Simulation summary

SeO2 (space group Aea2) by r2SCAN => calculated band gap 1.58 eV
AgCu5 (space group P2/m) by MACE-MPA-0 (machine-learned potential) => lowest optical phonon at the zone centre (negative if imaginary) 67.79 cm⁻¹
MnCo4Fe4 (space group I4/mmm, no. 139) by HSE06 => calculated band gap 0.00 eV
Fe6GaTl (space group P4/mmm, no. 123) by PET-OMat-S (machine-learned potential) => bulk modulus 121 GPa
Nb2Au (space group I4/mcm) by LDA => volume 17.6 Å³ per atom
μ-Nb7Ni6, ε_[1-100] = +2%, uniaxial by r2SCAN => volume 14.4 Å³ per atom
CsCrP2S7 (space group C2, no. 5) by r2SCAN => volume 26.1 Å³ per atom; vs measured: volume = 24.93 Å³/atom (290 K, diffraction)
CsCl-type CoSi (space group Pm-3m) by HSE12s => density of states within about 0.2 eV of the Fermi level 0.119 states/eV per atom, spin polarisation near the Fermi level 37.42 %, largest spin moment on one atom 1.122 μB
SrCaO2 (space group R-3m, no. 166) by PBEsol => hole mass (harmonic mean over directions) 0.809 m_e
VNi5 (space group Cmmm), +1.5% uniaxial strain along [001] by r2SCAN => volume 10.8 Å³ per atom
HfZr2CoNi2Al3 (space group Amm2) by HSE06 => volume 15.6 Å³ per atom
Ti5Ir6Al (space group Immm) by r2SCAN+rVV10 => density of states within about 0.4 eV of the Fermi level 0.570 states/eV per atom
CdSn3O4 (space group P4mm, no. 99), at the lattice parameters of MgSn3O4 by HSE06 => calculated band gap 0.00 eV
NbMnNiAl (space group F-43m) by r2SCAN+rVV10 => formation energy -0.24 eV per atom
Sr2Au6Ge (space group Fm-3m, no. 225) by PET-MAD-S 1.6 (machine-learned potential) => lowest optical phonon at the zone centre (negative if imaginary) 42.67 cm⁻¹
Cr4AgHgSe8 (space group F-43m), spins up-up-down-down by PBEsol => magnetic moment 0.00 μB per atom